According to B1WC, the yttrium copper telluride YCuTe$_2$ in P$\bar{3}$m1 has a theoretical energy gap of 0.98 eV. In experiments on it, the band gap is 0.6 eV (low-temperature trigonal, ceramic).

According to PBEsol, the barium chromium nitride Ba$_3$CrN$_3$ in Cmcm has a theoretical energy gap of 0.00 eV.

According to HSE06+D3, ClHSTi in R3m (under biaxial strain of +1.6% in the (0001) plane, other dimensions fixed) has a theoretical energy gap of 2.10 eV.

At the MS2 level, ordered Ta$_{0.5}$Nb$_{0.5}$W$_{0.5}$Mo$_{0.5}$ in F$\bar{4}$3m shows a theoretical energy gap of 0.00 eV.

At the TASK level, Sr2TeSeV4O16 in C2/m (at 6 GPa) shows a theoretical energy gap of 1.34 eV.

According to HSE12s, Ga$_2$Ge$_3$S$_3$Te$_3$ in R3m has a theoretical energy gap of 0.00 eV.

At the PBEsol level, Mg6Rh2Pt in P-3m1 (+2% biaxial strain in the (0001) plane, other dimensions held) shows a theoretical energy gap of 0.00 eV.

At the r2SCAN level, As$_2$Ni$_4$P$_2$PdRh$_3$ in Amm2 shows a theoretical energy gap of 0.00 eV.

According to r2SCAN, MoSSe in P3m1 has a theoretical energy gap of 0.60 eV. Experimentally, MoSSe (Janus 1H monolayer, P3m1) has an optical gap of 1.75 eV (monolayer, 77 K, photoluminescence).

At the HSE06 level, K2NiF4-type Ca2GeO4 in I4/mmm (+1.5% biaxial strain in the (100) plane) shows a theoretical energy gap of 4.88 eV.

At the vdW-DF-cx level, Zr3Co2Cu in P4/mmm shows a theoretical energy gap of 0.00 eV.

According to HSE12s, sodium selenide (Na$_2$Se) in P6$_3$/mmc has a theoretical energy gap of 2.11 eV.

At the r2SCAN0 level, chalcopyrite silver aluminum selenide shows a theoretical energy gap of 3.28 eV. Experiment gives it a band gap of 2.55 eV.

According to HISS, intermetallic Ti$_2$ZnGa$_3$ in Cmmm (uniaxial strain ∥ [100]: -1.5%) has a theoretical energy gap of 0.00 eV.

At the HSEsol level, the molybdenum chromium aluminum carbide MoCr$_3$Al$_2$C$_2$ in P3m1 (under biaxial strain of +1% in the (10$\bar{1}$0) plane, other dimensions fixed) shows a theoretical energy gap of 0.00 eV.

According to HSE06, Tl3Na6SbAs2O12 in I222 has a theoretical energy gap of 3.86 eV.

According to LDA, carbon ditelluride (CTe$_2$) in P4$_2$/mnm has a theoretical energy gap of 1.06 eV.

At the AM05 level, intermetallic Co$_2$Pd$_3$Ni in C2/m shows a theoretical energy gap of 0.00 eV.

At the r2SCAN level, AsBaCaH in P6$_3$mc (constrained to the BaCaPH lattice) shows a theoretical energy gap of 1.96 eV.

At the vdW-DF2 level, the zinc indium gallium selenide Zn$_3$InGaSe$_6$ in R3 shows a theoretical energy gap of 0.98 eV.

According to HISS, intermetallic Ca$_5$PdCu$_4$ in P4/mmm has a theoretical energy gap of 0.00 eV.

At the HSE06 level, K6Fe2O5 in Cm (+1.6% uniaxial strain along [001], other dimensions held) shows a theoretical energy gap of 2.64 eV.

At the SG4 level, intermetallic CuAgNiSn$_2$ in P3m1 shows a theoretical energy gap of 0.00 eV.

At the HISS level, YGe3 in Cmcm (at 2 GPa) shows a theoretical energy gap of 0.00 eV.

According to LDA, intermetallic TiPt$_2$Al$_5$ in I4/mmm (uniaxial strain ∥ [100]: +1.2%) has a theoretical energy gap of 0.00 eV.

According to HSE06, TaCu6Al5 in Cmmm (+2.4% biaxial strain in the (001) plane) has a theoretical energy gap of 0.00 eV.

According to PBEsol+DMFT, the zirconium vanadium chromium carbide ZrV$_2$CrC$_4$ in R3m has a theoretical energy gap of 0.00 eV.

According to HSE06, Ba$_2$CoO$_2$S$_2$Zn in P3m1 (constrained to the Sr$_2$CoZnO$_2$S$_2$ lattice) has a theoretical energy gap of 2.96 eV.

According to r2SCAN, germanium selenide (GeSe) in P6$_3$/mmc (under biaxial strain of +2.4% in the (10$\bar{1}$0) plane, other dimensions fixed) has a theoretical energy gap of 0.00 eV. Experimentally, unstrained GeSe (Pnma) has a band gap of 1.0 eV (single crystal, optical absorption).

At the r2SCAN+SOC level, COTe in R3m (+2% uniaxial deformation along [11$\bar{2}$0], cell otherwise fixed) shows a theoretical energy gap of 3.22 eV.

According to HSE06+D3(BJ), tungsten trisulfide (WS$_3$) in Pbcn has a theoretical energy gap of 1.33 eV.

At the HSE06 level, TiZr2S2Se4 in P3m1 (at 0.5 GPa) shows a theoretical energy gap of 0.67 eV.